{"compound": "ordered Rb₁.₅Li₀.₅O", "space_group": "Pn3̄m", "method": "DFT-r2SCAN", "electron effective mass [m0]": 0.43}
{"compound": "CuGaW₂O₈", "space_group": "P2", "system": "+1.5% (100) biaxial strain, out-of-plane dimension fixed", "method": "DFT-PBEsol", "remark": "doubtful", "mh* (harmonic average over directions) [m0]": 3.215}
{"compound": "VTaO₄", "space_group": "P4̄m2", "system": "in the LuTaO₄ lattice", "method": "DFT-PBE", "largest single-site spin moment (m_max) [μB]": 1.538}
{"compound": "beta′-NbRu", "method": "DFT-PBE", "heat of formation [eV atom⁻¹]": -0.2}
{"compound": "RuRh₂CoAl₄", "space_group": "P4mm", "system": "(001) in-plane biaxial strain of -1.5%", "method": "MACE-MPA-0 (machine-learned potential)", "strain-induced change in total energy [meV per atom]": 7.013, "average in-plane normal stress (+ tensile, − compressive) [GPa]": -5.745}
{"compound": "wurtzite SiC", "system": "+1.5% (0001) biaxial strain, out-of-plane dimension fixed", "method": "non-SCC DFTB (tight binding)", "min. optical phonon freq. at Γ (imag. as negative) [1/cm]": 267.7}
{"compound": "LiZn", "space_group": "Pm-3m", "method": "DFT-PBEsol", "mean atomic volume [A^3/atom]": 14, "experiment": "LiZn (Fd-3m): volume 15.14 Å³/atom (diffraction)"}
{"compound": "ordered Zr₀.₅Ti₀.₅Si₂", "space_group": "F222", "system": "(010) in-plane biaxial strain of -0.8%", "method": "optB86b-vdW", "near-Fermi-level density of states (DOS, window half-width ≈ 0.2 eV) [states/eV per atom]": 0.355, "strain-induced change in total energy [meV per atom]": 2.687, "average in-plane normal stress (+ tensile, − compressive) [GPa]": -3.398}
{"compound": "ordered Ba₀.₅Sr₀.₅Hf₀.₅Zr₀.₅O₃", "space_group": "P2/m", "method": "MACE-MPA-0+D3(BJ) (machine-learned potential)", "mean atomic volume [A^3/atom]": 14}
{"compound": "RhCo₃Ni₄Al₈", "space_group": "P4/mmm", "system": "uniaxial [001] strain of -1.2%", "method": "DFT (LDA)", "a [Å]": 2.845, "length of lattice vector c [Å]": 22.50, "crystal density [g/cm³]": 6.660, "average distance from each atom to its closest neighbor [Å]": 2.445, "shortest Ni–neighbor distance in the first coordination shell [Å]": 2.448, "maximum first-shell Ni–neighbour separation r_max [Å]": 2.845}
{"compound": "Ta₂CSi", "space_group": "Pmm2", "method": "PET-MAD-S 1.6 (machine-learned potential)", "min. optical phonon freq. at Γ (imag. as negative) [1/cm]": 109.7}
{"compound": "CuCl", "system": "sheet", "method": "DFT-PBE", "heat of formation [eV atom⁻¹]": -0.4}
{"compound": "TiSnO₄", "space_group": "Cmmm", "method": "DFT-PBE", "crystal density [g/cm³]": 5.503, "average distance from each atom to its closest neighbor [Å]": 2.001, "a [Å]": 6.695, "unit-cell edge length b [Å]": 6.719, "length of lattice vector c [Å]": 3.093, "mean distance d_avg of the 6 nearest atoms from the Ti site [Å]": 1.989}
{"compound": "ordered Sr₀.₅Ca₀.₅SnO₃", "space_group": "P4/mmm", "method": "PBEsol+U", "electron effective mass [m0]": 0.19}
{"compound": "ordered Ta₀.₅Nb₀.₅VO₅", "space_group": "P4", "method": "PET-OMAD-S (machine-learned potential)", "single-crystal elastic constant C44 [GPa]": 37.08, "Poisson's ratio (Hill)": 0.267, "isotropic aggregate VP [km/s]": 5.567, "transverse elastic wave velocity in the polycrystal [km/s]": 3.141, "θD^el [K]": 439.6}
{"compound": "CuBi", "space_group": "R-3m", "method": "DFT (LDA)", "near-Fermi-level density of states (DOS, window half-width ≈ 0.2 eV) [states/eV per atom]": 0.441, "mean Fermi velocity ⟨vF⟩ [10⁵ m/s]": 12.31}